* trigonal Fe$_{2}$CoNi$_{3}$ (P$\bar{3}$m1, No. 164), (11$\bar{2}$0) surface, 4.9 Å thin film: PBEsol total magnetic moment per atom 1.6 μB per atom
* SrPd3Ga (P4/nmm): v2-sregTM optical reflectance for 589 nm light 57.52 %, n at 589 nm 1.959, n at 193 nm 1.066, Im(ñ) at 193 nm 1.083
* rhombohedral Eu$_{2}$PI (R$\bar{3}$m, No. 166): PBEsol lattice constant a 4.269 Å, c 22.25 Å, ρ 6.552 g/cm³, ⟨d$_{NN}$⟩ 2.990 Å, shortest interatomic distance d$_{min}$ 2.883 Å [experimental value: a = 4.445, c = 23.126 Å]
* Ta4W5 (P-3m1): PET-OMAD-S (machine-learned potential) K$_{0}$ 237 GPa
* hexagonal LaSeF (P6$_{3}$/mmc, No. 194), (11$\bar{2}$0) surface, 4.2 Å thin film: HSE06 conduction band minimum below the vacuum level 3.7 eV
* hexagonal IrPd$_{5}$ (P$\bar{6}$m2, No. 187), (11$\bar{2}$0) surface, 8.2 Å thin film: HSE06 work function Φ 4.9 eV
* tetragonal Ba$_{2}$MgS$_{2}$I$_{2}$ (I4/mmm, No. 139): PBEsol E$_{f}$ -1.9 eV/atom
* Mo2S3Se (Pmc21), sheet, 1 layer: r²SCAN+D3(BJ) (remark: doubtful) conduction band minimum below the vacuum level 4.5 eV
* trigonal Sr$_{2}$RuGa$_{6}$ (P$\bar{3}$, No. 147): PBEsol N(E) within ~0.4 eV of E$_{F}$ 0.439 states/eV per atom
* Pb2TiRuO6 (Pm): SCAN+rVV10 calculated E$_{g}$ 0.2 eV
* La2YPt2 (P4/mbm), neutral Y-on-La antisite, 30-atom cell, from the pure elements: vdW-DF-C09 (remark: doubtful: it includes the strain energy of another functional's geometry) E$_{f}$ 0.0 eV
* In2Ga5AlP8 (P3m1), neutral In vacancy (site 1 of 2), 48-atom cell, from the pure elements: PBEsol E$_{f}$ 3.0 eV
* In2SnS (I-42d), (110) surface, 6.6 Å film: PBEsol valence band maximum below the vacuum level 4.4 eV
* monoclinic Li$_{2}$CaI$_{4}$ (C2/m, No. 12): r²SCAN cell volume per atom 37 A^3/atom
* cubic CoPt$_{3}$ (Pm$\bar{3}$m, No. 221): optB88-vdW N(E) within ~0.4 eV of E$_{F}$ 1.361 states/eV per atom, spin polarisation of the electronic states near the Fermi level -43.24 %, largest single-site spin moment (m$_{max}$) 1.870 μ_B [experimental value: ordered moment = 1.64 μB (Cu3Au type, for Co, atomically ordered)]
* rhombohedral Sc$_{4}$Ti$_{2}$Zn$_{7}$ (R3m, No. 160): r²SCAN (remark: doubtful) mixing energy relative to Sc$_{6}$Zn$_{7}$ and Ti$_{6}$Zn$_{7}$ in the R$\bar{3}$m structure 34.89 meV/atom
* tetragonal SrRh$_{2}$Zn$_{2}$ (I4/mmm, No. 139), (100) surface, 10.6 Å thin film: HSE06 (remark: doubtful: it includes the strain energy of another functional's geometry) surface energy γ 1.1 J m-2
* orthorhombic HfTiNi (Pnma, No. 62): HSE06 N(E) within ~0.4 eV of E$_{F}$ 0.492 states/eV per atom
* monoclinic SbAsO$_{3}$ (P2$_{1}$/c, No. 14), two-dimensional (2D) nanosheet, 1-layer: HSE06+D3 ⟨d$_{NN}$⟩ 1.820 Å, out-of-plane distance between the outermost atoms 4.102 Å, lattice constant a 4.582 Å, length of lattice vector b 6.872 Å
* HfGeO4 (P4/nbm): PBEsol arithmetic mean of the Voigt and Reuss shear moduli 78.56 GPa, VRH Young's modulus 212.6 GPa, stiffness matrix element C11 363.7 GPa, stiffness matrix element C12 186.9 GPa, stiffness matrix element C13 147.6 GPa
* orthorhombic FeCo$_{5}$Ga$_{6}$ (Immm, No. 71), (001) surface, 6.0 Å thin film: HSE06 total magnetic moment per atom 0.9 μB per atom
* orthorhombic Sc$_{5}$Ga$_{2}$Te (Fmmm, No. 69), $\mathrm{Zn_{Ga}}$ center, 1-in-8 replacement: LDA N(E) within ~0.4 eV of E$_{F}$ 1.184 states/eV per atom
* tetragonal NaLi$_{2}$CrO$_{4}$ (I$\bar{4}$2m, No. 121): PET-OMat-S (machine-learned potential) cell volume per atom 12 A^3/atom
* La2TiZnAs2O2 (P-4m2): PBEsol cell volume per atom 19 A^3/atom